Simulation summary

Bi₂LaGaO₆ (R3), fixed Bi₂LaAlO₆ cell / PBEsol / theoretical band gap: 2.83 eV
Rh7Al (Fm-3m) / GFN1-xTB (tight binding) / shear modulus (Hill average): 106.3 GPa / Young's modulus (Hill average): 267.7 GPa / elastic constant C11: 285.5 GPa / elastic constant C12: 134.6 GPa / elastic constant C44: 133.8 GPa / Poisson's ratio (Hill average): 0.259
IrCu₄Ag (P3m1) / LDA / volume: 12.5 Å³ per atom
Sr₃B₂O₆ (R3̄c) / r2SCAN / theoretical band gap: 5.16 eV
L12 ScPd₃ (Pm3̄m) / PBEsol / density: 9.866 g/cm³ / mean distance to the nearest neighbour: 2.788 Å / lattice constant a: 3.943 Å / mean distance from the Sc site to its 12 nearest neighbours: 2.788 Å [experimental value: a = 3.958 Å (diffraction)]
Sr2SiPtO6 (I4/m) / N12 / elastic constant C33: 229.5 GPa / elastic constant C44: 64.19 GPa / Poisson's ratio (Hill average): 0.325 / longitudinal speed of sound in a polycrystal: 6.196 km/s / transverse speed of sound in a polycrystal: 3.157 km/s / elastic Debye temperature: 474.5 K
MnFe₂PtPd₂ (P2/m) / PET-OMat-S (machine-learned potential) (remark: not the ground state; without LO-TO splitting) / top optical phonon: 234 cm⁻¹
NiAg (Pmma), ferromagnetic / HSE06 / theoretical band gap: 0.00 eV
PrCuO₃ (R3̄c), +2.25% shear, axes [112̄0] and [0001] / PET-OMat-S (machine-learned potential) / energy relative to the unstrained cell: 1.284 meV/atom / shear stress: 1.601 GPa
Be₂STe (I4̄2d) / MACE-MPA-0 (machine-learned potential) / elastic constant C44: 55.12 GPa / Poisson's ratio (Hill average): 0.227 / longitudinal speed of sound in a polycrystal: 5.776 km/s / transverse speed of sound in a polycrystal: 3.433 km/s / elastic Debye temperature: 425.4 K
MgZnV₂O₆ (Amm2), all spins aligned parallel / PBEsol / lattice constant a: 5.204 Å / lattice constant b: 5.254 Å / lattice constant c: 10.15 Å / density: 3.440 g/cm³ / mean distance to the nearest neighbour: 1.819 Å
Mg₅MnS₆ (C2/m) / optB88-vdW / net moment: 0.42 μB per atom